Simulation summary

Fe$_3$Co$_2$Ni$_7$ [P$\bar{4}$m2] (-1.2% isotropic strain within the (001) plane) was studied in PBEsol, where its net magnetic moment μ equals 1.31 μB/atom.

YFeO$_3$ [Pm$\bar{3}$m] was studied in HSE03, where its net magnetic moment μ equals 1.00 μB/atom.

Within PBE, TiBrCl [P4/nmm] is found to have a net magnetic moment μ of 0.67 μB/atom.

Within PBE, ScTaVCo [P4mm] (using the ScTaMnCo cell parameters) is found to have a net magnetic moment μ of 0.28 μB/atom.

Within LDA, TaCrN2 [P4/mmm] (+4.5% biaxial strain in the (001) plane, other dimensions held) is found to have a net magnetic moment μ of 0.63 μB/atom.

Within PBE, Ag$_2$PtNi [P3m1] is found to have a net magnetic moment μ of 0.21 μB/atom.

Within PBE, MnFe$_2$PtNi$_8$ [P4mm] is found to have a net magnetic moment μ of 1.20 μB/atom.

Experimentally, FeCr2S4 (normal spinel, Fd-3m) at ambient pressure has a saturation moment per atom of 0.2686 μB (single crystal, 4.2 K, SQUID magnetometry). Within LAK, spinel FeCr2S4 [Fd-3m] (at 10 GPa) is found to have a net magnetic moment μ of 0.29 μB/atom.

Within WC, O3-KCrS$_2$ (using the KTiS$_2$ cell parameters) is found to have a net magnetic moment μ of 0.75 μB/atom.

LaBiFe$_2$O$_6$ [P4/mmm] was studied in WC, where its net magnetic moment μ equals 0.56 μB/atom.

Be$_{12}$Mn [I4/mmm] was studied in PBEsol, where its net magnetic moment μ equals 0.10 μB/atom.

Ni$_7$Pd [Fm$\bar{3}$m] was studied in LAK, where its net magnetic moment μ equals 0.76 μB/atom.

Within PBE+U, Nb$_2$CrO$_6$ [P4$_2$/mnm] is found to have a net magnetic moment μ of 0.44 μB/atom.

SnCu$_3$O$_4$ [P2/m] (at p = 1.5 GPa) was studied in WC, where its net magnetic moment μ equals 0.12 μB/atom.

V$_2$RuFe [P4/mmm] (-1.6% isotropic strain within the (100) plane) was studied in PBEsol, where its net magnetic moment μ equals 0.30 μB/atom.

Within r2SCAN, SrMnNO2 [P4/mmm] is found to have a net magnetic moment μ of 0.40 μB/atom.

Pb2RuSnO6 [P4/mmm] was studied in PBEsol, where its net magnetic moment μ equals 0.13 μB/atom.

LiCrAsI [P3m1] was studied in revPBE, where its net magnetic moment μ equals 0.75 μB/atom.

NiS [P6$_3$/mmc] (using the NiSe cell parameters) was studied in WC, where its net magnetic moment μ equals 0.00 μB/atom.

Within PBE, Fe$_3$AlH [Pm$\bar{3}$m] (ferromagnetic (111) sheets with alternating magnetization) is found to have a net magnetic moment μ of 0.00 μB/atom.

Within r2SCAN, a sheet of CoO2 (+1.6% uniaxial strain in its plane, at right angles to a shortest lattice vector) is found to have a net magnetic moment μ of 0.33 μB/atom.

Experiment gives unstrained Ni3Fe (Cu3Au type, Pm-3m) a saturation moment per atom of 1.2 μB (ordered, approximate). Within PBE, L12 Ni$_3$Fe (+2.4% isotropic strain within the (110) plane) is found to have a net magnetic moment μ of 1.20 μB/atom.

When CoPt (P4/mmm) is measured, the net moment is 1.2 μB/atom. fct CoPt was studied in MS2, where its net magnetic moment μ equals 1.10 μB/atom.

K$_2$AgCoF$_6$ [Fm$\bar{3}$m] (+1% biaxial strain parallel to (001), zero out-of-plane strain) was studied in PBE (remark: doubtful: the cells may differ in a second way, such as a distortion that only some of them made, so their differences needn't come from the stated change), where its net magnetic moment μ equals 0.33 μB/atom.

Within PBEsol+U, HfVO$_4$ [Cm] is found to have a net magnetic moment μ of 0.17 μB/atom.

Within PW91, a freestanding sheet of VHfS$_2$Se$_2$ is found to have a net magnetic moment μ of 0.18 μB/atom.

Within r2SCAN, LiAlMn$_4$Se$_8$ [F$\bar{4}$3m] (remark: not the ground state) is found to have a net magnetic moment μ of 1.14 μB/atom.

Within PBE, a freestanding sheet of NbTiS$_4$ (using the NbWS$_4$ cell parameters) is found to have a net magnetic moment μ of 0.16 μB/atom.

When EuMg2Bi2 (P-3m1) is measured, the saturation moment per atom is 1.36 μB (trigonal CaAl2Si2-type, single crystal, 2 K, SQUID magnetometry). Within PBEsol, EuMg2Bi2 [P-3m1] is found to have a net magnetic moment μ of 1.40 μB/atom.

Fe$_2$Co$_3$Pt$_3$ [P$\bar{4}$m2] (+1.6% biaxial strain parallel to (001), zero out-of-plane strain) was studied in AM05, where its net magnetic moment μ equals 1.51 μB/atom.

MnFePtNi$_5$ [P4/mmm] (-1% isotropic strain within the (100) plane) was studied in optB88-vdW, where its net magnetic moment μ equals 1.20 μB/atom.

Within MS2, ScVNb$_2$O$_8$ [C222] is found to have a net magnetic moment μ of 0.16 μB/atom.